First-principles data

OsSe2 (osmium diselenide) [P4_2/mnm] by LDA -> density of states N(E) averaged over approximately E_F ± 0.2 eV 0.338 states/eV per atom
rock-salt TaC [Fm-3m], +2.4% uniaxial strain along [001] by PW91 -> density of states N(E) averaged over approximately E_F ± 0.2 eV 0.320 states/eV per atom, avg. Fermi velocity v_F 9.441 10⁵ m/s, Drude plasma energy ħω_p averaged over directions 8.167 eV, basal-plane Drude plasma energy ħω_p 8.229 eV, ħω_p,c 8.040 eV, (ρλ)_avg over directions 7.075 10⁻¹⁶ Ω m²; vs observed: unstrained TaC (Fm-3m): plasma energy 7.9 eV (fit to optical phase data)
L21 TaNi2Ga by LDA -> density of states N(E) averaged over approximately E_F ± 0.2 eV 0.526 states/eV per atom, avg. Fermi velocity v_F 3.792 10⁵ m/s
Ti2TaC2N [P-3m1] by PBEsol -> density of states N(E) averaged over approximately E_F ± 0.2 eV 0.343 states/eV per atom, modulus of rigidity (Hill average) 213.4 GPa, modulus of elasticity (Hill average) 517.3 GPa, elastic stiffness constant C11 580.0 GPa, elastic stiffness constant C12 152.3 GPa, elastic stiffness constant C13 170.6 GPa
L12 YPd3 [Pm-3m] by WC -> density of states N(E) averaged over approximately E_F ± 0.2 eV 0.569 states/eV per atom, avg. Fermi velocity v_F 4.121 10⁵ m/s
VPdSi [P4/nmm], using the TiPdSi cell parameters by PBEsol -> density of states N(E) averaged over approximately E_F ± 0.2 eV 1.026 states/eV per atom, Drude plasma energy ħω_p averaged over directions 3.870 eV, basal-plane Drude plasma energy ħω_p 4.507 eV, ħω_p,c 2.076 eV, (ρλ)_avg over directions 10.19 10⁻¹⁶ Ω m², basal-plane ρλ 7.738 10⁻¹⁶ Ω m²
Heusler ZrCu2Al [Fm-3m] by r2SCAN -> density of states N(E) averaged over approximately E_F ± 0.2 eV 0.287 states/eV per atom, avg. Fermi velocity v_F 7.768 10⁵ m/s, Drude plasma energy ħω_p averaged over directions 5.519 eV, (ρλ)_avg over directions 12.20 10⁻¹⁶ Ω m²
TaRhCo2 [P4/mmm] by r2SCAN -> density of states N(E) averaged over approximately E_F ± 0.2 eV 0.638 states/eV per atom, avg. Fermi velocity v_F 3.547 10⁵ m/s
hcp titanium, (0001)-plane biaxial strain: +1.5% by PBEsol -> density of states N(E) averaged over approximately E_F ± 0.2 eV 1.075 states/eV per atom, avg. Fermi velocity v_F 2.713 10⁵ m/s, Drude plasma energy ħω_p averaged over directions 3.989 eV, basal-plane Drude plasma energy ħω_p 4.034 eV, ħω_p,c 3.899 eV, (ρλ)_avg over directions 11.26 10⁻¹⁶ Ω m²; vs observed: unstrained Ti (P63/mmc): plasma energy 2.52 eV (Drude fit by eye to infrared optical constants)
CsCl-type rhodium aluminide by rev-vdW-DF2 -> density of states N(E) averaged over approximately E_F ± 0.2 eV 0.274 states/eV per atom, avg. Fermi velocity v_F 5.084 10⁵ m/s, Drude plasma energy ħω_p averaged over directions 4.886 eV, (ρλ)_avg over directions 17.04 10⁻¹⁶ Ω m²
fluorite-type AuGa2 by RPBE -> density of states N(E) averaged over approximately E_F ± 0.2 eV 0.298 states/eV per atom, avg. Fermi velocity v_F 11.36 10⁵ m/s
YCu [Pm-3m] by PBE -> density of states N(E) averaged over approximately E_F ± 0.2 eV 0.587 states/eV per atom, avg. Fermi velocity v_F 5.808 10⁵ m/s, modulus of rigidity (Hill average) 35.21 GPa, modulus of elasticity (Hill average) 90.41 GPa, elastic stiffness constant C11 114.2 GPa, elastic stiffness constant C12 47.46 GPa; vs observed: C11 113.4 GPa (300 K, experiment quoted from Morris et al. 2004), C12 47.7 GPa